DFT results

[r²SCAN] BaZnIn (space group P63/mmc, no. 194): volume = 32.2 Å3/atom
[r²SCAN] TiCrP (space group P-62m, no. 189): volume = 12.7 Å3/atom; vs measured: volume 12.96 Å³/atom (diffraction)
[r2SCAN+rVV10] Na2LiAlAs2 (space group Ibam, no. 72): volume = 20.4 Å3/atom
[HSE] beta-Li2TiO3 (space group C2/c): volume = 8.8 Å3/atom; vs measured: volume 8.86 Å³/atom (diffraction)
[GGA-PBE] CsRhP (space group P4/nmm, no. 129): volume = 32.4 Å3/atom
[r²SCAN] NaCo2Se2 (space group I4/mmm, no. 139): volume = 19.1 Å3/atom
[r2SCAN0] TlBeSiF7 (space group P3m1, no. 156): volume = 14.8 Å3/atom
[GGA-PBE] MgMoO4 (space group C2/m, no. 12): volume = 19.8 Å3/atom
[r2SCAN+rVV10] Lu2MgSe4 (space group C2/m): volume = 24.8 Å3/atom
[r²SCAN] Ca2SbF4 (space group P-3m1, no. 164): volume = 17.0 Å3/atom
[r2SCAN+rVV10] KTcCl6 (space group I-4, no. 82): volume = 26.9 Å3/atom
[r²SCAN] Zr2RuPtBi2 (space group I-42d, no. 122): volume = 22.4 Å3/atom